DFT results

Li7O2Cl3 in I4/mmm by LDA → electron band mass 0.56 m0
ZnLiVO4 in Cmcm, at 5 GPa by HSE06 → calculated band-gap energy 4.6 eV
Sr2CuZnO4 in P4/mmm, under biaxial strain of +2% in the (001) plane, other dimensions fixed by HSE06 → electronic density of states near the Fermi level (within about 0.2 eV) 0.073 states/eV per atom, ΔE vs. the undeformed cell 8.466 meV per atom, mean in-plane stress σ∥ (positive = tensile) 4.010 GPa
RbAuS in Cmcm, in the unit cell of CsAuS by DD-RSH-CAM → calculated minimum direct band gap 3.986 eV
TiSSe in P63mc by HSE06+D3(BJ) → volume per atom 19 Å³ per atom
LaCuSb in P63/mmc by PET-OMat-S (machine-learned potential) → incompressibility 72 GPa
FrRbSe2S2 in C2/m by HSE12s → calculated band-gap energy 0.0 eV
BaCu3In in I4mm by r2SCAN+SOC → volume per atom 21 Å³ per atom
BeZnTe2 in Pmc21 by r2SCAN+rVV10 (remark: doubtful: it includes the strain energy of another functional's geometry) → ΔEf -0.5 eV per atom
InGaY4N6 in Cm by HISS → calculated band-gap energy 2.7 eV
CsRb2ReO4 in I-4 by PBEsol (remark: doubtful) → electron band mass 2.24 m0
Mg3Cd4S5Se2 in R3m by r²SCAN → lowest q = 0 optical phonon frequency ν_opt (minus sign if imaginary) 24.31 cm^-1
ScBr2I in C2/m by rVV10 → harmonic average of the effective mass of holes over crystal directions 0.663 m0, modulus of rigidity (Hill average) 8.14 GPa, modulus of elasticity (Hill average) 21.21 GPa, VRH Poisson's ratio 0.303
MgS in P63mc, initialized in the P63mc phase by r²SCAN → volume per atom 23 Å³ per atom; vs observed: MgS (Fm-3m): volume = 17.61 Å³/atom (diffraction)
PdPtSe2 in Pmmm by MS-PBEl → volume per atom 22 Å³ per atom
Mg3Hf3Ir3In2Ga in Imm2 by PET-OMAD-S (machine-learned potential) → modulus of rigidity (Hill average) 41.77 GPa, modulus of elasticity (Hill average) 114.1 GPa, maximum phonon frequency at Γ (simulation cell) 317.3 cm^-1, energy relative to the composition-weighted average of MgHfIrIn and MgHfIrGa in their F-43m forms 0.066 meV per atom, VRH Poisson's ratio 0.366, longitudinal wave speed cL in a polycrystal 4.050 km s⁻¹